Calculated properties

crystal  symmetry  system  theory  remark  result  expt.
Ru2Ir3Si10  I4/mmm  -  DFT-LDA  -  density 7.838 g/cm³; mean distance to the nearest neighbour 2.442 Å; lattice constant a 3.926 Å; lattice constant c 29.14 Å; mean distance from the Ir site to its 8 nearest neighbours 2.449 Å  -
ordered Ba0.5Sr0.5TiO3  Amm2  -  GGA-PBE  -  density 5.388 g/cm³; mean distance to the nearest neighbour 2.120 Å; lattice constant a 7.620 Å; lattice constant b 3.111 Å; lattice constant c 10.84 Å; mean distance from the Ti site to its 6 nearest neighbours 2.017 Å  -
ordered Mg0.25Zn0.75O  P3m1  -  GGA-PBEsol  -  lowest optical phonon at the zone centre (negative if imaginary) 67.08 cm⁻¹  -
hexagonal-diamond Ge  -  -2.4% (0001) biaxial strain  GGA-PBEsol  -  energy relative to the unstrained cell 15.01 meV/atom; mean in-plane stress, positive in tension -4.457 GPa  -
hexagonal close-packed Al  -  -0.5% (0001) biaxial strain  PET-OMat-S (machine-learned potential)  -  volume 16.4 Å³ per atom  unstrained Al (Fm-3m): volume 16.60 Å³/atom (diffraction)
NdRh3C  Pm-3m  -1.5% (001) biaxial strain  revPBE  -  volume 15.1 Å³ per atom  -
ordered Ga0.5Al0.5Sb  C2/m  +2% (001) biaxial strain  r2SCAN meta-GGA  doubtful  energy relative to the unstrained cell 7.292 meV/atom  -
BiSb7  R3m  -  DFT-LDA  -  elastic constant C44 34.94 GPa; Poisson's ratio (Hill average) 0.256; longitudinal speed of sound in a polycrystal 3.394 km/s; transverse speed of sound in a polycrystal 1.945 km/s; elastic Debye temperature 205.6 K  -
trigonal GeSb2Te4  -  -  rVV10  doubtful: the gap is so narrow that the bands may be inverted  hole mass (harmonic mean over directions) 0.059 m_e  -
Nb2CrN3  P-6m2  -  GGA-PBEsol  -  magnetic moment 0.21 μB per atom  -
TiWGe  P-62m  -  AM05  -  density of states within about 0.2 eV of the Fermi level 0.885 states/eV per atom  -
Ga6P3As2Sb  P1  -  MACE-MPA-0+D3(BJ) (machine-learned potential)  -  volume 22.3 Å³ per atom  -
IrPt2NiSi2  R-3m  under 2 GPa  DFT-LDA  -  lattice constant a 3.344 Å; lattice constant c 26.59 Å; density 13.49 g/cm³; mean distance to the nearest neighbour 2.376 Å; shortest distance from Ir to its first shell of neighbours 2.690 Å; longest distance from Ir to its first shell of neighbours 2.690 Å  -
TiGeO4  Cmmm  +2% biaxial strain in the (100) plane, other dimensions held  GGA-PBE  doubtful  mean electronic relative permittivity 6.251  -
EuPbTi2O6  I-42m  -  DFT-LDA  doubtful  density of states within about 0.2 eV of the Fermi level 0.575 states/eV per atom; spin polarisation near the Fermi level 67.17 %  -
HfN  P6_3/mmc  -  DFT-LDA  -  formation energy -2.41 eV per atom  HfN (cubic, Fm-3m): formation enthalpy -369 kJ/mol (298 K)
ordered Zr0.5Hf0.5O2  R-3m  -  GGA-PBEsol  -  volume 10.7 Å³ per atom  -
ordered KCl0.75Br0.25  R-3m  +1% (0001) biaxial strain  HSE06 hybrid DFT  -  calculated smallest direct gap 5.919 eV  -
ordered In0.75Al0.125Ga0.125S  Amm2  +2.4% biaxial strain parallel to (010), zero out-of-plane strain  HSE06@PBE  -  calculated smallest direct gap 1.607 eV  -
TiFeCoPt  P4mm  +3% uniaxial strain along [110]  GGA-PBE  -  magnetic moment 0.85 μB per atom  -
cubic WO3  -  +1.6% (001) biaxial strain  GGA-PBEsol  -  energy relative to the unstrained cell 13.74 meV/atom; mean in-plane stress, positive in tension 9.975 GPa  -
PbFe2SnO6  Fm-3m  -  GGA-PBEsol  -  density 8.062 g/cm³; mean distance to the nearest neighbour 2.058 Å; lattice constant a 7.604 Å; mean distance from the Fe site to its 6 nearest neighbours 1.901 Å  -
Sn3Ge3Se3TeS2  Amm2  at 0.5 GPa  GGA-PBEsol  -  longest distance from Sn to its first shell of neighbours 3.136 Å; change in volume -1.040 %  -
NiAuSn8  C222  +2.4% biaxial strain parallel to (100), zero out-of-plane strain  SevenNet-l3i5 (machine-learned potential)  -  energy relative to the unstrained cell 7.666 meV/atom; mean in-plane stress, positive in tension 1.885 GPa  -
ZrGe2SiTe8  C2/m  -  SevenNet-0 (machine-learned potential)  doubtful: it relaxed to a cell whose proportions differ from the given one's by over 8%  formation energy -0.20 eV per atom  -
ScRh6C2S2  Pm  +3% biaxial strain parallel to (100), zero out-of-plane strain  GGA-PBEsol  -  mean distance to the nearest neighbour 2.102 Å; shortest distance from Sc to its first shell of neighbours 2.473 Å; longest distance from Sc to its first shell of neighbours 2.556 Å  -
ordered Sn0.5Si0.5Pb2  P3m1  -  optB88-vdW  -  volume 39.0 Å³ per atom  -
TaRe2S5Se  -  sheet, -1.2% uniaxial strain in its plane, at right angles to a shortest lattice vector  GGA-PBE  doubtful: the average over energy may be far from the value at the Fermi level itself, and can even change the other way  density of states within about 0.2 eV of the Fermi level 0.427 states/eV per atom  -
KNbO3  Pm-3m  -  HSE06 hybrid DFT  -  calculated band gap 2.76 eV  -
PdSb2  C2/c  -1.2% (001) biaxial strain  GGA-PBEsol  -  energy relative to the unstrained cell 2.420 meV/atom; mean in-plane stress, positive in tension -1.315 GPa  -
BiSbTe3  -  ultrathin sheet, under an in-plane biaxial strain of +0.8%  DFT-LDA  -  ionization energy 5.38 eV  -
WZ GaAs  -  -  r2SCAN meta-GGA  -  volume 22.7 Å³ per atom  GaAs (F-43m): volume 22.59 Å³/atom (diffraction)